## Ba2HfS4 (I4/mmm), start: r²SCAN
G0W0 from r2SCAN results
lowest direct Eg^QP (G0W0 from r2SCAN): 2.33 eV
r2SCAN-based G0W0 direct–fundamental gap difference: 0.22 eV

## CuTiPS5 (P-1), start: r²SCAN
G0W0 from r2SCAN results
lowest direct Eg^QP (G0W0 from r2SCAN): 1.70 eV
r2SCAN-based G0W0 direct–fundamental gap difference: 0.05 eV

## Li2TiTeO6 (Pnn2), start: r²SCAN
G0W0 from r2SCAN results
lowest direct Eg^QP (G0W0 from r2SCAN): 4.99 eV
r2SCAN-based G0W0 direct–fundamental gap difference: 0.00 eV
experiment: band gap = 3.67 eV

## antiperovskite K3AuO, start: r²SCAN
G0W0 from r2SCAN results
lowest direct Eg^QP (G0W0 from r2SCAN): 1.61 eV
r2SCAN-based G0W0 direct–fundamental gap difference: 0.04 eV

## perovskite NaMgH3, start: r²SCAN
G0W0 from r2SCAN results
lowest direct Eg^QP (G0W0 from r2SCAN): 6.22 eV
r2SCAN-based G0W0 direct–fundamental gap difference: 0.00 eV

## half-Heusler TiPtGe (F-43m), start: r²SCAN
G0W0 from r2SCAN results
lowest direct Eg^QP (G0W0 from r2SCAN): 2.14 eV
r2SCAN-based G0W0 direct–fundamental gap difference: 0.92 eV

## CaMg2P2 (P-3m1), start: r²SCAN
G0W0 from r2SCAN results
lowest direct Eg^QP (G0W0 from r2SCAN): 3.65 eV
r2SCAN-based G0W0 direct–fundamental gap difference: 1.03 eV

## Sr2NbN3 (C2/c), start: r²SCAN
G0W0 from r2SCAN results
lowest direct Eg^QP (G0W0 from r2SCAN): 3.63 eV
r2SCAN-based G0W0 direct–fundamental gap difference: 0.09 eV

## La2Sn2O7 (P-1), start: r²SCAN
G0W0 from r2SCAN results
lowest direct Eg^QP (G0W0 from r2SCAN): 4.35 eV
r2SCAN-based G0W0 direct–fundamental gap difference: 0.13 eV
experiment: La2Sn2O7 (pyrochlore, Fd-3m): band gap = 4.3 eV

## ZnTe (P6_3mc), start: r²SCAN
G0W0 from r2SCAN results
lowest direct Eg^QP (G0W0 from r2SCAN): 2.50 eV
r2SCAN-based G0W0 direct–fundamental gap difference: 0.00 eV
experiment: ZnTe (zinc blende, F-43m): band gap = 2.25 eV

## ZrOTe (P4/nmm), start: r²SCAN
G0W0 from r2SCAN results
lowest direct Eg^QP (G0W0 from r2SCAN): 1.75 eV
r2SCAN-based G0W0 direct–fundamental gap difference: 0.27 eV

## KAlSb4 (Pnma), start: r²SCAN
G0W0 from r2SCAN results
lowest direct Eg^QP (G0W0 from r2SCAN): 0.88 eV
r2SCAN-based G0W0 direct–fundamental gap difference: 0.00 eV

## PbLa2Br2 (P-3m1), start: r²SCAN
G0W0 from r2SCAN results
lowest direct Eg^QP (G0W0 from r2SCAN): 0.85 eV
r2SCAN-based G0W0 direct–fundamental gap difference: 0.37 eV

## LiTaTeO6 (R3), start: r²SCAN
G0W0 from r2SCAN results
lowest direct Eg^QP (G0W0 from r2SCAN): 5.18 eV
r2SCAN-based G0W0 direct–fundamental gap difference: 0.31 eV

## calcite-type ScBO3, start: r²SCAN
G0W0 from r2SCAN results
lowest direct Eg^QP (G0W0 from r2SCAN): 7.60 eV
r2SCAN-based G0W0 direct–fundamental gap difference: 0.00 eV

## CdZn2Te3 (Cc), start: r²SCAN
G0W0 from r2SCAN results
lowest direct Eg^QP (G0W0 from r2SCAN): 2.31 eV
r2SCAN-based G0W0 direct–fundamental gap difference: 0.00 eV

## BeSnSb2 (I-42d), start: r²SCAN
G0W0 from r2SCAN results
lowest direct Eg^QP (G0W0 from r2SCAN): 0.89 eV
r2SCAN-based G0W0 direct–fundamental gap difference: 0.19 eV

## Sr2PdO3 (Immm), start: r²SCAN
G0W0 from r2SCAN results
lowest direct Eg^QP (G0W0 from r2SCAN): 2.56 eV
r2SCAN-based G0W0 direct–fundamental gap difference: 0.39 eV

## MgAl2Te4 (I-4), start: r²SCAN
G0W0 from r2SCAN results
lowest direct Eg^QP (G0W0 from r2SCAN): 3.54 eV
r2SCAN-based G0W0 direct–fundamental gap difference: 0.00 eV

## Ag2ZnGeTe4 (I-4), start: r²SCAN
G0W0 from r2SCAN results
lowest direct Eg^QP (G0W0 from r2SCAN): 0.88 eV
r2SCAN-based G0W0 direct–fundamental gap difference: 0.00 eV